## C$_{2}$H$_{3}$N (#14), under 6 GPa
r2SCAN+D3(BJ) results
calculated minimum vertical band gap: 6.390 eV

## L12 ZrPt$_{3}$ (#221)
DFT (PBEsol) results
atomic volume: 16.0 Å3/atom
experimental value: volume = 15.88 Å³/atom (diffraction)

## Hf$_{3}$MoN$_{3}$ (#160), under 3 GPa
PBEsol+DMFT results
largest local d moment surviving at long times in the paramagnet: 0.281 Bohr magnetons
maximum equal-time d-shell moment: 1.736 Bohr magnetons
mass enhancement m*/m: 1.117

## CrMo$_{2}$SiN$_{2}$ (#99)
LAK results
remark: doubtful: it includes the strain energy of another functional's geometry
formation enthalpy: -0.09 eV atom⁻¹

## Sc$_{3}$Ag$_{2}$Si$_{4}$ (#12)
DFT (r2SCAN) results
crystal density: 4.850 g/cm³
mean NN distance: 2.534 angstrom
lattice constant a: 10.51 angstrom
unit-cell edge length b: 4.045 angstrom
lattice constant c: 7.930 angstrom
conventional unit-cell parameter β: 109.9 degrees

## TaNbRu$_{4}$ (#164)
PET-OMat-S (machine-learned potential) results
atomic volume: 15.6 Å3/atom

## CuMnO$_{2}$ (#2), -2% [100] uniaxial strain
vdW-DF2 results
total magnetic moment per atom: 0.00 μB/atom

## TaPt$_{6}$Pb (#38)
hybrid DFT (HSE06) results
electronic density of states near the Fermi level (within about 0.4 eV): 0.368 states/eV per atom

## TiMoReTe6 (P3m1)
LAK results
remark: doubtful
electronic density of states near the Fermi level (within about 0.2 eV): 0.327 states/eV per atom

## Cd$_{2}$HgZnTe$_{4}$ (#8), [001], [010] shear strain component = +1.5%
WC results
hole eff. mass (directional harmonic avg.): 0.094 m_0

## RaMgBiH (#156)
r2SCAN+SOC results
remark: doubtful
conduction-band effective mass: 0.22 m_0

## K$_{4}$Na$_{2}$SbBi (#187), -3.6% [1$\bar{1}$00] uniaxial strain
hybrid DFT (HSE06) results
calculated VBM–CBM gap: 0.54 eV

## GaBPAs (#160), ε$_{biax}$ = +2.4% in the (0001) plane
DFT-LDA results
calculated minimum vertical band gap: 0.922 eV

## Y2Ru2O7 (Fd-3m), -3% biaxial strain in the (001) plane, other dimensions held
DFT (r2SCAN) results
calculated VBM–CBM gap: 0.00 eV

## Nb$_{3}$Sn$_{2}$ (#127)
DFT (r2SCAN) results
electronic density of states near the Fermi level (within about 0.2 eV): 0.684 states/eV per atom

## Mo3Se2S2Te2 (Cm), at 4.5 GPa
TASK results
calculated VBM–CBM gap: 0.70 eV

## Ta$_{3}$VC$_{4}$ (#221), +0.8% [001] uniaxial strain
PET-OMat-S (machine-learned potential) results
atomic volume: 10.9 Å3/atom

## In$_{3}$NAsSb (#8), Cm-ordered, unlike-pair fraction 33%
hybrid DFT (HSE06) results
calculated VBM–CBM gap: 0.00 eV

## ZrPd$_{2}$Cu (#139)
EAM (force field) results
remark: doubtful: it relaxed to a cell whose proportions differ from the given one's by over 8%
C$_{11}$: 158.0 GPa
C$_{12}$: 171.7 GPa
C$_{13}$: 137.8 GPa
C$_{33}$: 192.2 GPa
C$_{44}$: 44.30 GPa

## Li6Si (R-3m)
hybrid DFT (HSE06) results
atomic volume: 16.5 Å3/atom

## BaSrAgBi (#216), ε$_{biax}$ = +2% in the (111) plane
AM05 results
atomic volume: 35.1 Å3/atom

## In$_{4}$GaP$_{4}$Bi (#160)
PET-MAD-S 1.6 (machine-learned potential) results
atomic volume: 26.7 Å3/atom

## PbCoF4 (C2/m)
DFT (PBEsol) results
atomic volume: 15.0 Å3/atom

## Mn$_{12}$Si$_{5}$ (#155)
PET-OMat-S (machine-learned potential) results
atomic volume: 11.7 Å3/atom